Within r2SCAN with spin-orbit coupling, K3Pt2Tl3 (P-62m) is found to have a r2SCAN+SOC band gap of 0.00 eV and a topological gap Δ_topo at the r2SCAN level of 0.00 eV.

rocksaline MgWN2 was studied in DD-r2SCANH with spin-orbit coupling, where its computed Eg equals 1.61 eV.

ZrMoGa (I4/mmm) was studied in DFT-r2SCAN, where its ρ equals 8.00 g/cm3, its cohesive energy (E_coh) equals 5.18 eV per atom and its DOS at EF equals 0.419 per eV per atom.

Within DFT-r2SCAN, rhombohedral TlY(CO3)2 (R-3, No. 148) is found to have a ρ of 4.67 g/cm3, an energy relative to competing phases of 13 meV atom⁻¹ and a cohesive energy (E_coh) of 5.92 eV per atom.

Within DFT-PBEsol, ThCo2H6 (P6/mmm) is found to have a min. optical phonon freq. (Γ point) of 111 cm-1, a maximum zone-center phonon frequency without the nonanalytic correction of 1461 cm-1 and a frequency of H vibrating in phase with its periodic images of 1208 cm-1.

tetragonal La2SnS4 (I-42d, No. 122) was studied in r2SCAN+rVV10, where its net spin moment equals 0.00 Bohr magnetons per atom.

hexagonal NaNbTe2 (P6_3/mmc, No. 194) was studied in PET-MAD, where its (∂P/∂T)_V at 300 K (MLIP) equals 1.83 MPa/K.

monoclinic HfSe3 (P2_1/m, No. 11) was studied in derived from a calculation of effective masses (r2SCAN on HSE06+D3's structure, without spin-orbit coupling), where its minimum in-plane me* (r2SCAN) equals 0.12 mₑ and its in-plane electron effective mass anisotropy m*_max/m*_min (r2SCAN) equals 57.2.

Within DFT-r2SCAN, orthorhombic Ag2Te (Pnma, No. 62) is found to have a ρ of 7.78 g/cm3, an energy relative to competing phases of 32 meV atom⁻¹ and a cohesive energy (E_coh) of 2.74 eV per atom. Experiment gives Ag2Te (P21/c) a cohesive energy of 2.82 eV per atom (heats of formation). Experiment gives Ag2Te (hessite, P21/c) a density of 8.4 g/cm³.

hexagonal BaAl(BO3)F2 (P-62c, No. 190) was studied in DFT-HSE06, where its computed Eg equals 8.30 eV. In the lab, it shows an optical gap of 7.52 eV (UV absorption edge).

RbPb4Bi3 (R-3m) was studied in DFT-r2SCAN, where its mean atomic volume equals 36.1 Å^3/atom.

Within DFT-HSE06, orthorhombic LiSbS2 (Pna2_1, No. 33) is found to have a computed direct band gap of 1.08 eV.

orthorhombic CsSnF3 (Cmcm, No. 63) was studied in r2SCAN+rVV10, where its net spin moment equals 0.00 Bohr magnetons per atom.

Within DFT-r2SCAN, wurtz-stannite Li2CdGeO4 is found to have a Fröhlich coupling constant for electrons of 1.47, a large electron polaron binding energy of 100.7 meV, a Fröhlich αh of 4.12, a large hole polaron binding energy of 294.0 meV, a high-frequency dielectric constant ε∞ used in the polaron model of 3.29 and a static dielectric constant used in the polaron calculation of 7.2.

chalcopyrite AgGaSe2 was studied in r2SCAN+D4, where its minimum energy spacing between the highest and second-highest valence bands near the band edge equals 0.20 eV, its mh* along the lightest direction equals 0.34 mₑ, its hole effective mass in the heaviest direction equals 0.86 mₑ, its splitting between the top two valence bands at the VBM equals 0.27 eV, its splitting between the spin-up and spin-down conduction band minima equals 0.00 eV and its abs(Ev↑ − Ev↓) equals 0.00 eV.

monoclinic Tl4SnS4 (P2_1/c, No. 14) was studied in DFT-HSE06, where its computed Eg equals 2.13 eV. Measurements on Tl4SnS4 (P21/c) find a band gap of 1.31 eV.